With r2SCAN, we obtain for quaternary Heusler SnNiCoMn an atomic volume of 13.8 Å3/atom.

With r²SCAN+U, we obtain for MoCrAc₂O₆ in #11 an atomic volume of 13.2 Å3/atom.

With r²SCAN+U, we obtain for Na2CoGeO4 in Pmn21 an atomic volume of 13.3 Å3/atom. Measurements on Na2CoGeO4 (Pc) find a volume of 13.38 Å³/atom (diffraction).

Calculations on Mn₂BiLaO₆ in #155 with r2SCAN yield an atomic volume of 11.9 Å3/atom.

Calculations on VMgLiF₇ in #5 with PBE+U yield an atomic volume of 11.7 Å3/atom.

Calculations on MgV2O6 in I4122 with r2SCAN yield an atomic volume of 35.8 Å3/atom. Experiment gives MgV2O6 (C2/m) a volume of 11.28 Å³/atom (diffraction).

Calculations on Zn₃NaK₂P₃ in #187 with HSE06 yield an atomic volume of 23.4 Å3/atom.

With HSE06, we obtain for WLuTlO₆ in #7 an atomic volume of 13.0 Å3/atom.

With r²SCAN+rVV10, we obtain for BaSnF4 in P4/nmm an atomic volume of 16.7 Å3/atom.

Calculations on HgTl₄Te₃ in #23 with r²SCAN+rVV10 yield an atomic volume of 32.5 Å3/atom.

Calculations on PaRbF₆ in #225 with r2SCAN yield an atomic volume of 29.6 Å3/atom. When PaRbF6 (Cmme) is measured, the volume is 17.73 Å³/atom (diffraction).

With r2SCAN, we obtain for Mn2SnSb in P-6m2 an atomic volume of 21.1 Å3/atom.

Calculations on Ti₂SrO₂ in #166 with r2SCAN yield an atomic volume of 13.5 Å3/atom.

Calculations on TaIrBe in Pnma with PBE yield an atomic volume of 14.1 Å3/atom.

With r²SCAN+U+rVV10, we obtain for VBi₂O₅ in #107 an atomic volume of 13.8 Å3/atom.

With r2SCAN, we obtain for HgZnSe₄C₄N₄ in #82 an atomic volume of 22.2 Å3/atom. When it is measured, the volume is 21.32 Å³/atom (293 K, diffraction).

With r2SCAN, we obtain for W₃Zn₂Rb₂O₁₂ in #146 an atomic volume of 16.8 Å3/atom.

Calculations on K₃P₇S₁₉ in #1 with r2SCAN yield an atomic volume of 25.5 Å3/atom.

Calculations on ScLi₄KS₄ in #160 with r2SCAN yield an atomic volume of 19.4 Å3/atom.

With r2SCAN, we obtain for RuUGe in #62 (no spin) an atomic volume of 18.7 Å3/atom.

With r²SCAN+U, we obtain for MoCs₂Br₆ in #225 an atomic volume of 35.8 Å3/atom.

With PBE, we obtain for Hf₂PbBaO₆ in #160 an atomic volume of 14.8 Å3/atom.

Calculations on Ba6Cr5SiO16 in Pmn21 with r²SCAN+U yield an atomic volume of 14.1 Å3/atom.

With vdW-DF3-opt2, we obtain for IrSbS in #29 an atomic volume of 18.7 Å3/atom. In the lab, IrSbS (Pca21) shows a volume of 18.23 Å³/atom (diffraction).

Calculations on BiGeTe₃ in #162 with r²SCAN+rVV10 yield an atomic volume of 34.0 Å3/atom.

Calculations on thallium(I) oxide (Tl₂O) in #166 with r2SCAN yield an atomic volume of 24.0 Å3/atom. When it is measured, the volume is 22.51 Å³/atom (diffraction).

Calculations on CsLiWO4 in Cm with r2SCAN yield an atomic volume of 20.6 Å3/atom.

Calculations on RbAlBr4 in Pnma with r²SCAN+rVV10 yield an atomic volume of 34.7 Å3/atom.

Calculations on BiAuCs₂ in #67 with r²SCAN+rVV10 yield an atomic volume of 43.9 Å3/atom.

Calculations on BaSr2RuO6 in P21 with r2SCAN yield an atomic volume of 15.1 Å3/atom.

Calculations on cobalt dioxide (CoO₂) in #205 with r²SCAN+U yield an atomic volume of 9.5 Å3/atom. Measurements on CoO2 (Cm) find a volume of 10.12 Å³/atom (diffraction).

With PBE, we obtain for FeMnP₄ in #10 an atomic volume of 13.0 Å3/atom.